Volume, by material and method

C5H5BO4 (P21/c): calculated: rVV10 9.544 Å³/atom; r2SCAN+D3(BJ)-ATM 9.58 Å³/atom; r2SCAN+D3(BJ) 9.482 Å³/atom; HSE06+D3(BJ) 9.878 Å³/atom; r2SCAN+rVV10 9.32 Å³/atom | experiment: 9.85 Å³/atom (100 K, diffraction); 10.04 Å³/atom (100 K, diffraction)
(C6H16O2N2)(HI2O6)(IO3) (P21): calculated: r2SCAN+rVV10 9.55 Å³/atom | experiment: 9.99 Å³/atom (293 K, diffraction)
MnIrSn (F-43m): calculated: LAK 20.26 Å³/atom; rev-vdW-DF2 19 Å³/atom; MS2 19.08 Å³/atom; HSE06 19.57 Å³/atom; PBE 19.34 Å³/atom; r2SCAN 19.26 Å³/atom; LDA 17.94 Å³/atom; PBE0 19.56 Å³/atom | experiment: 19.69 Å³/atom (diffraction)
Li2NiGe3O8 (P4332): calculated: r2SCAN+U 9.8 Å³/atom | experiment: 9.84 Å³/atom (diffraction)
C20H14CuO10 (P-1): calculated: r2SCAN+rVV10 9.1 Å³/atom | experiment: 9.48 Å³/atom (293 K, diffraction)
C6H8N2O6 (P-1): calculated: r2SCAN+rVV10 8.96 Å³/atom | experiment: 9.83 Å³/atom (293 K, diffraction); 8.84 Å³/atom (120 K, diffraction)
CaTl3 (Pm-3m): calculated: LDA 25.55 Å³/atom; PBE 29.34 Å³/atom; PET-OMat-S (machine-learned potential) 29.23 Å³/atom; r2SCAN 28.05 Å³/atom; CHGNet 0.3.0 (machine-learned potential) 29.08 Å³/atom; r2SCAN+rVV10 27.31 Å³/atom; MACE-MPA-0 (machine-learned potential) 29.05 Å³/atom; PBEsol 27.03 Å³/atom | experiment: 27.54 Å³/atom (diffraction)
NaVO2F2 (P21): calculated: r2SCAN+rVV10 12.4 Å³/atom; r2SCAN 12.65 Å³/atom; PBE 13.53 Å³/atom | experiment: 12.96 Å³/atom (diffraction)